Computed values

Task: estimate the PBE result for dolomite CaMgC2O6 (R-3) (at 3 GPa).
Answer: conduction-band effective mass 1.90 m0

Task: estimate the LDA result for ordered In$_{0.25}$Al$_{0.75}$As (R3m) (remark: doubtful).
Answer: conduction-band effective mass 0.08 m0

Task: estimate the TASK result for B$_3$P$_2$Sb (I$\bar{4}$m2) (remark: doubtful).
Answer: conduction-band effective mass 0.31 m0

Task: estimate the PBE+D4 result for Bi$_2$O$_2$Se (I4/mmm) ((001) biaxial strain, ε = +2.25%) (remark: doubtful: the gap is so narrow that the bands may be inverted).
Answer: conduction-band effective mass 0.14 m0
Measurements on unstrained Bi2O2Se (tetragonal anti-ThCr2Si2 type, I4/mmm) find an electron mass of 0.17 m_e (single crystal, in the basal plane, Shubnikov-de Haas).